DFT results

ordered InP0.5Sb0.5 (11-20) [R3m, No. 160], thickness t = 8.7 Å by DFT (PBEsol) => conduction band minimum below the vacuum level 3.95 eV
strontium hydride (SrH2) [Fm-3m, No. 225], (110) surface plane, thickness t = 10.4 Å by DFT (PBE) => conduction band minimum below the vacuum level 1.80 eV
ordered W0.5Mo0.5Se0.5Te1.5 [P21/m, No. 11], freestanding sheet, 2-layer by rev-vdW-DF2 => conduction band minimum below the vacuum level 4.15 eV
scheelite-type NaO4I (001), thickness t = 14.7 Å by DFT (PBE) => conduction band minimum below the vacuum level 5.79 eV
AlB2N2P (100) [Imm2, No. 44], thickness t = 5.1 Å by PBE+D3 => conduction band minimum below the vacuum level 4.54 eV
scandium aluminum oxide (ScAlO3) [R3c, No. 161], (11-20) surface plane, thickness t = 7.6 Å by r2SCAN meta-GGA => conduction band minimum below the vacuum level 2.56 eV
yttrium scandium nitride (YScN2) [P4/mmm, No. 123], (110) surface plane, thickness t = 9.5 Å by DFT-LDA => conduction band minimum below the vacuum level 3.45 eV
beta-InSe, freestanding sheet, 2-layer by r2SCAN+D3(BJ)-ATM => conduction band minimum below the vacuum level 4.41 eV [experimental value: InSe (layered, R3m): electron affinity = 4.45 eV (few layers)]
1T-HfSe2, freestanding sheet, 3-layer by HSE06@PBE => conduction band minimum below the vacuum level 4.73 eV
ordered Ga0.4Al0.6P0.6As0.4 (010) [Cm, No. 8], thickness t = 5.9 Å by DFT (PBE) => conduction band minimum below the vacuum level 4.97 eV
anatase TiO2 (110), thickness t = 9.3 Å by r2SCAN+rVV10 => conduction band minimum below the vacuum level 4.34 eV [experimental value: TiO2 (anatase, I41/amd): electron affinity = 3.9 eV]
zinc-blende BP (110), thickness t = 19.2 Å by PBE+D3(BJ) => conduction band minimum below the vacuum level 5.11 eV